Lattice constant c, by material and method

alpha-berlinite (AlPO4). Calculations give 11.17 Å with PBE. Experiment gives 10.96 Å (hexagonal), 10.97 Å (berlinite (α-quartz type), 298 K, X-ray diffraction) and 10.91 Å (berlinite).

URuGa5 (P4/mmm). Calculations give 6.673 Å with PBEsol. In the lab it is 6.8 Å (HoGa5Co type).

Ce2InGe2 (P4/mbm). Calculations give 4.33 Å with PBEsol. Measurements give 4.381 Å (diffraction).

Ba3In2O5F2 (I4/mmm). Calculations give 22.54 Å with PBEsol. In the lab it is 22.82 Å (joint powder X-ray and neutron refinement).

ThPt2B2C (I4/mmm). Calculations give 10.92 Å with r2SCAN. Experiment gives 10.86 Å (polycrystal, powder X-ray diffraction).

Sr3ZnNb2O9 (P-3m1). Calculations give 6.968 Å with HSE06 and 7.031 Å with PBE. Experiment gives 6.929 Å (hexagonal perovskite, ceramic, 298 K) and 6.95 Å (hexagonally ordered perovskite, ceramic).

BaCuSb (P63/mmc). Calculations give 9.588 Å with r2SCAN. Measurements give 9.412 Å (BeZrSi type).

Rb2PdI2Br4 (I4/mmm). Calculations give 8.909 Å with r2SCAN. In the lab it is 9.023 Å (diffraction).

Ti2Co3Ge (P63/mmc). Calculations give 7.432 Å with r2SCAN and 7.406 Å with PBEsol. Measurements give 7.59 Å (MgZn2 type, x-ray diffraction).

DyCo2Ge2 (I4/mmm). Calculations give 9.983 Å with PBEsol. Experiment gives 10.08 Å (powder X-ray diffraction).

FeSe (P63/mmc). Calculations give 4.961 Å with rev-vdW-DF2 and 4.904 Å with PBEsol. In the lab it is 5.96 Å (NiAs type).

Mn4Si7 (P-4c2). Calculations give 17.15 Å with r2SCAN. Experiment gives 17.516 Å (tetragonal, powder diffraction file) and 17.55 Å (Mn4Si7 type).